We ran LDA+U on Sr₂MgWO₆ (strontium magnesium tungstate) (No. 87) and found that its cell volume per atom is 12 Å³ per atom. We ran PET-OMat-S (machine-learned potential) on CrFe₃O₆ (chromium iron oxide) (No. 146) and found that its cell volume per atom is 11 Å³ per atom. When ReMoS₂Se₂ (No. 156) is calculated with LDA, the N(E) within ~0.2 eV of EF is 0.447 states/eV per atom. When Nb3WMo3 (R3m) is calculated with PET-OMAD-S (machine-learned potential) (remark: without LO-TO splitting), the highest optical phonon frequency at Γ is 233 cm⁻¹. When NbW₃S₈ (niobium tungsten sulfide) (No. 44) is calculated with r2SCAN+D3(BJ), the theoretical band-gap energy is 0.0 eV. When WMoO6 (Pmm2) (at 10 GPa) is calculated with PET-MAD-S 1.6 (machine-learned potential), the cell volume per atom is 13 Å³ per atom. We ran PBE on ordered W₀.₂₅Mo₀.₇₅S₂ (No. 187) ((0001) plane strained biaxially by +2%) and found that its reciprocal of the direction-averaged inverse hole effective mass is 0.619 m0. When α-PbO2 (Pbcn) (-1% biaxial strain in the (100) plane) is calculated with PBEsol, the lattice constant a is 5.127 Å, the lattice parameter b is 5.870 Å, the cell parameter along the c axis is 5.426 Å, the ρ is 9.731 g cm⁻³, the avg. NN distance rNN is 2.140 Å and the minimum first-shell distance around Pb is 2.140 Å. In experiments on PbO2 (Pbcn), a = 4.948, b = 5.951, c = 5.497 Å (diffraction, on the paper's own axes). In experiments on unstrained PbO2 (α, Pbcn), the density is 9.67 g/cm³. We ran SCAN on WTa₂CN₂ (No. 6) (remark: doubtful: it includes the strain energy of another functional's geometry) and found that its E_form is -0.7 eV/atom. When alpha-mercury sulfide ((10-10) plane strained biaxially by -1.5%) is calculated with GW (G0W0 from PBE), the theoretical minimum direct band gap is 1.933 eV. As measured, unstrained HgS (red HgS, P3121) has a band gap of 2.1 eV. We ran r²SCAN on WC-type NbN (P-6m2) (remark: doubtful: it includes the strain energy of another functional's geometry) and found that its relative energy vs. the P63/mmc polymorph is -23.06 meV per atom. When Ta3Nb3CN2 (P3m1) (-2.25% biaxial strain in the (0001) plane, other dimensions held) is calculated with PBEsol, the N(E) within ~0.2 eV of EF is 0.378 states/eV per atom, the strain-induced change in total energy is 27.80 meV per atom and the mean biaxial stress (tension positive) is -15.18 GPa.